Ni4GaN (space group Cmmm, no. 65) / r2SCAN / mean atomic volume 10.4 Å3/atom
Cs6YSb3 (space group P21/m, no. 11) / r2SCAN+rVV10 / mean atomic volume 48.1 Å3/atom
MgTiN2 (space group P63/mmc) / r2SCAN+rVV10 / mean atomic volume 9.7 Å3/atom
AlVSiO6 (space group I-42d) / r2SCAN / mean atomic volume 16.9 Å3/atom
Ti16Ge8O47Te (space group P1, no. 1), ISPIN = 1 / HSE06 / mean atomic volume 19.9 Å3/atom
V3O5 (space group P-1, no. 2) / r2SCAN+U / mean atomic volume 10.3 Å3/atom; vs experimental value: V3O5 (C2/c): volume 10.17 Å³/atom (diffraction)
Na2Ge2Se5 (space group Pna21) / r2SCAN+rVV10 / mean atomic volume 26.3 Å3/atom; vs experimental value: volume 26.54 Å³/atom (293 K, diffraction)
In2VO4(AsO4) (space group Pmmn, no. 59) / r2SCAN / mean atomic volume 13.3 Å3/atom
Zn3(BO3)2 (space group Pnnm, no. 58) / HSE06 / mean atomic volume 9.5 Å3/atom; vs experimental value: Zn3(BO3)2 (Cc): volume 11.16 Å³/atom (diffraction)
BaCdSiSe4 (space group I222, no. 23) / r2SCAN+rVV10 / mean atomic volume 29.2 Å3/atom
Hg(NO3)2 (space group P-3, no. 147) / r2SCAN+D4 / mean atomic volume 12.5 Å3/atom
KWO3 (space group Pn-3, no. 201) / r2SCAN+rVV10 / mean atomic volume 14.0 Å3/atom